DFT results

Task: estimate the rev-vdW-DF2 result for PbFI in P4/nmm.
Answer: average volume per atom 26.5 A^3/atom
Measurements on it find a volume of 26.33 Å³/atom (293 K, diffraction).

Q: What does GFN1-xTB (tight binding) give for Sn5SiGe6 in P31m?
A: The average volume per atom is 27.2 A^3/atom.

Q: What does MACE-MPA-0 (machine-learned potential) give for YAl3O6 in Cm?
A: The average volume per atom is 11.3 A^3/atom.

Q: What does PET-OMAD-S (machine-learned potential) give for RhAuPb4 in I422?
A: The average volume per atom is 23.4 A^3/atom.

Task: estimate the PET-OMat-S (machine-learned potential) result for Si7C in R3.
Answer: average volume per atom 15.9 A^3/atom

Task: estimate the PBE result for CdMg2ZnSe4 in P-42m.
Answer: average volume per atom 26.7 A^3/atom

Task: estimate the rev-vdW-DF2 result for Ge2BiSb3Te8 in Pm.
Answer: average volume per atom 31.6 A^3/atom

Task: estimate the PBEsol result for KMgSb in P4/nmm.
Answer: average volume per atom 31.3 A^3/atom
When it is measured, the volume is 31.65 Å³/atom (diffraction).